Calculated properties

monoclinic HfSnS4 (space group P2/m) / r²SCAN+D3(BJ) / lattice parameter a: 5.927 Å / lattice constant b: 3.635 Å / c-axis length: 6.375 Å / ρ: 5.145 g/cm^3 / mean NN distance: 2.544 Å / average nearest-neighbor distance around Hf (CN = 6): 2.555 Å
tetragonal ZrAgGa2 (space group P4/mmm) / DFT-PBEsol / C13: 88.40 GPa / C33: 178.4 GPa / C44: 68.53 GPa / intraband plasma frequency ω_p (isotropic average): 5.011 eV / Drude plasma frequency for light polarized in the basal plane: 4.569 eV / intraband plasma frequency ω_p (E ∥ c): 5.796 eV
Hf2GaN (space group P63/mmc) / GAM / formation energy from the elements: -0.81 eV/atom
cubic AuSnSb (space group F-43m) / DFT (LDA) / B_0: 81 GPa
monoclinic CoV2O6 (space group C2/m) / DFT-r2SCAN / volume: 12.8 Å³/atom [expt.: CoV2O6 (C2): volume 11.12 Å³/atom (diffraction)]
CsPbSb (space group P63mc) / DFT-PBEsol / volume: 41.9 Å³/atom
H3BOF4 (space group P-1), at 1.5 GPa / HSE06+D3(BJ) / frequency of the lowest Γ-point optical mode (negative values denote imaginary frequencies): 77.10 1/cm
LiAuH2 (space group R-3m), -3% uniaxial strain along [0001] / optB88-vdW / volume: 10.5 Å³/atom
orthorhombic ScBiO4 (space group Cmmm) / DFT-PBEsol (remark: without LO-TO splitting) / highest-frequency Γ mode without LO–TO splitting: 668 1/cm
triclinic AgAuBr2Cl2 (space group P-1) / r²SCAN+D3(BJ) / lattice parameter a: 4.114 Å / lattice constant b: 6.696 Å / c-axis length: 12.02 Å / ρ: 5.697 g/cm^3 / mean NN distance: 2.427 Å / shortest Au–neighbor distance in the first coordination shell: 2.314 Å
hexagonal CdSc4C2S (space group P-6m2) / DFT (LDA) / near-Fermi-level density of states (DOS, window half-width ≈ 0.2 eV): 0.641 states/eV per atom
monoclinic InAl2NAs2 (space group Cm), P = 4 GPa / DFT-r2SCAN (remark: without LO-TO splitting) / highest-frequency Γ mode without LO–TO splitting: 667 1/cm
monoclinic ordered Hf0.2Ti0.8S2 (space group C2/m) / r²SCAN+rVV10 (remark: without LO-TO splitting) / highest-frequency Γ mode without LO–TO splitting: 375 1/cm
rhombohedral Ti2Zn2C (space group R-3m) / DFT-PBEsol / frequency of the lowest Γ-point optical mode (negative values denote imaginary frequencies): 89.38 1/cm
tetragonal MgHf2Ti (space group P4/mmm) / WC / formation energy from the elements: 0.04 eV/atom
tetragonal LaCoNiP2 (space group I-4m2), +1% biaxial strain parallel to (001) / HSE12 (remark: doubtful: it relaxed to a cell whose proportions differ from the given one's by over 8%) / computed bandgap: 0.00 eV
trigonal ZnS (space group P3m1), -0.5% biaxial strain parallel to (10-10) / DFT-HSE06 / c-axis length: 24.96 Å / ρ: 4.075 g/cm^3 / mean NN distance: 2.344 Å / shortest S–neighbor distance in the first coordination shell: 2.343 Å / distance from sulfur to the furthest atom in its first coordination sphere: 2.348 Å / ε_⊥ (normal to the (10-10) plane): 0.405 % [expt.: unstrained ZnS (wurtzite, P63mc): density 4.088 g/cm³]
tetragonal Ta2Zr2GeSi (space group P4mm) / DFT-r2SCAN / formation energy from the elements: -0.30 eV/atom
hexagonal ordered Sn0.25Si0.75 (space group P-6m2), uniaxial strain ∥ [0001]: +1% / DFT (LDA) / near-Fermi-level density of states (DOS, window half-width ≈ 0.2 eV): 0.121 states/eV per atom
tetragonal BaZnAg2Ga (space group I4mm) / r²SCAN+D3(BJ) / near-Fermi-level density of states (DOS, window half-width ≈ 0.4 eV): 0.493 states/eV per atom / alloy formation enthalpy from the I4mm parent compounds BaZn3Ga and BaAg3Ga: 0.934 meV atom⁻¹
trigonal CaBiAsO6 (space group P312), (11-20) in-plane biaxial strain of +1%, no out-of-plane cell relaxation / DFT-r2SCAN / computed bandgap: 2.10 eV
monoclinic Li2YRhO4 (space group P2/m) / optB88-vdW / harmonic mean of the directional hole effective masses: 2.486 m₀
tetragonal CaLa2SiN (space group P4/mmm) / DFT-r2SCAN / formation energy from the elements: -0.95 eV/atom
orthorhombic Hf2ZrVN4 (space group Pmmm) / PBEsol+DMFT / computed bandgap: 0.00 eV